Computed values

* C8Hf3Ta5 (R-3m, #166): PBEsol DOS near E_F (about ±0.4 eV) 0.270 states/eV per atom
* C2SiTi (R3m, #160): PBE unit-cell edge length a 3.192 angstrom, c-axis lattice parameter 16.11 angstrom, ρ 3.504 g/cm3, average nearest-neighbor distance 1.939 angstrom, shortest center-to-vertex distance in the Si coordination polyhedron 1.910 angstrom, largest Si–ligand distance in the first coordination shell 1.933 angstrom
* Sn3N4 (P31c), +2.4% uniaxial strain along [1-100]: PBE0 computed bandgap 2.10 eV [experiment: unstrained Sn3N4 (γ, spinel, Fd-3m): band gap 1.6 eV (direct, approximate)]
* ordered GaSe0.75S0.25 (P3m1, #156), biaxially strained by -3% in the (0001) plane: HSE06@PBE computed minimum direct energy gap 2.497 eV
* As2I2P2Sn (R3m, #160): LDA mean atomic volume 24.3 Å³ per atom
* ScFe12B6 (R-3m): PBE net magnetic moment μ 1.00 μB per atom
* fluorite-type silica (Fm-3m, #225): rigid-ion Morse (force field) relative energy E_rel (reference: P212121 structure) 1149 meV per atom
* SrBaZr2O6 (Pmm2): WC (remark: doubtful: it includes the strain energy of another functional's geometry) E_f -3.36 eV per atom
* ordered Ga0.5Al0.5P0.5Sb0.5 (R3m, #160), biaxially strained by +1% in the (0001) plane: MACE-MPA-0 (machine-learned potential) (remark: without LO-TO splitting) highest phonon wavenumber at q = 0 (without LO–TO splitting) 358 cm⁻¹
* ordered BaZr0.5Ti0.5O3 (P4mm, #99): r²SCAN computed bandgap 2.79 eV [experiment: BaZr0.5Ti0.5O3 (alloy, Pm-3m): band gap 3.3 eV (diffuse reflectance)]
* HgI (mercurous iodide) (F-43m, #216): rSCAN (remark: doubtful: it includes the strain energy of another functional's geometry) relative energy E_rel (reference: I4/mmm structure) 358.5 meV per atom
* InGaTe2 (I4/mcm), +1.2% biaxial strain in the (001) plane: PBEsol unit-cell edge length a 8.364 angstrom, c-axis lattice parameter 6.636 angstrom, ρ 6.291 g/cm3, average nearest-neighbor distance 2.823 angstrom, shortest center-to-vertex distance in the Te coordination polyhedron 2.658 angstrom, largest Te–ligand distance in the first coordination shell 2.658 angstrom
* BaLa2Cu2O6 (I4/mmm): PBEsol DOS near E_F (about ±0.4 eV) 0.180 states/eV per atom
* CdSeSnTe (R3m, #160), lattice fixed to that of SnGeSeTe: rVV10 DOS near E_F (about ±0.2 eV) 0.143 states/eV per atom, average electron speed at the Fermi level 4.880 10⁵ m/s
* ordered Sn0.5Si0.5O2 (Cmmm, #65), biaxially strained by +1.6% in the (001) plane: PBEsol unit-cell edge length a 6.379 angstrom, unit-cell edge length b 6.539 angstrom, c-axis lattice parameter 2.927 angstrom, ρ 5.735 g/cm3, average nearest-neighbor distance 1.858 angstrom, shortest center-to-vertex distance in the O coordination polyhedron 1.801 angstrom
* TaW3S6Te2 (P-6m2): PBE+D3(BJ) ρ 8.481 g/cm3, average nearest-neighbor distance 2.506 angstrom, unit-cell edge length a 3.264 angstrom, c-axis lattice parameter 25.04 angstrom, average W-site bond length (6 nearest neighbors) 2.522 angstrom
* orthorhombic ZnSb (Pbca), at 4 GPa: LDA mean atomic volume 21.7 Å³ per atom [experiment: ZnSb (Pbca) at ambient pressure: volume 24.41 Å³/atom (diffraction)]
* B2FeNi (Pmn21, #31), biaxially strained by -1.2% in the (001) plane: PBE largest Fe–ligand distance in the first coordination shell 2.154 angstrom, out-of-plane strain normal to (001) 1.057 %
* As2BaCoCu (F222, #22): PBEsol net magnetic moment μ 0.00 μB per atom
* GeSi2O6 (C2/c), on the lattice of SnSi2O6: PBEsol electron band mass 0.51 mₑ
* AlBN2 (P3m1), +0.75% shear strain between [1-100] and [11-20]: PET-MAD-S 1.6 (machine-learned potential) (remark: without LO-TO splitting) highest phonon wavenumber at q = 0 (without LO–TO splitting) 1046 cm⁻¹
* GePS3 (Pc, #7): rVV10 (remark: doubtful) hole effective mass (harmonic mean over directions) 1.555 mₑ
* NiSnO3 (nickel stannate) (R-3, #148): PBEsol net magnetic moment μ 0.00 μB per atom
* CdTe (cadmium telluride) (P63/mmc, #194): PBE average electron speed at the Fermi level 4.469 10⁵ m/s